Formula & Symmetry & Case & experimental value & Functional & Electron work function [eV] \\
\hline
tetragonal Ta(110) surface & P4_2/mnm & - & Ta (bcc, Im-3m): work function = 4.8 eV ((110) face) & r²SCAN & 4.20 \\
Ca2RhH6 & Fm-3m & (111) surface & - & r²SCAN & 1.35 \\
Ni17B8 & Fm-3m & (331) surface, no spin & - & r²SCAN & 4.80 \\
CoSeS(110) surface & P2_13 & - & - & r²SCAN & 5.40 \\
MoTe(21-30) surface & P6_3/m & - & - & DFT-LDA & 5.03 \\
Y3HfN4 & R-3m & (01-18) surface & - & r²SCAN & 1.78 \\
Pd5La2Si2(113) surface & P4/mmm & - & - & r²SCAN & 3.68 \\
PtTa(001) surface & P4/nmm & - & - & r²SCAN & 5.23 \\
Ir2CaB2(111) surface & Fddd & - & - & r2SCAN+rVV10 & 3.55 \\
NiCo2Nb2TiSi3(021) surface & Pnma & spin-unpolarized & - & r²SCAN & 3.85 \\
PdTiSi(112) surface & Pnma & - & - & r²SCAN & 4.53 \\
Co3ScB2(20-21) surface & P6/mmm & spin-unpolarized & - & GGA-PBEsol & 4.39 \\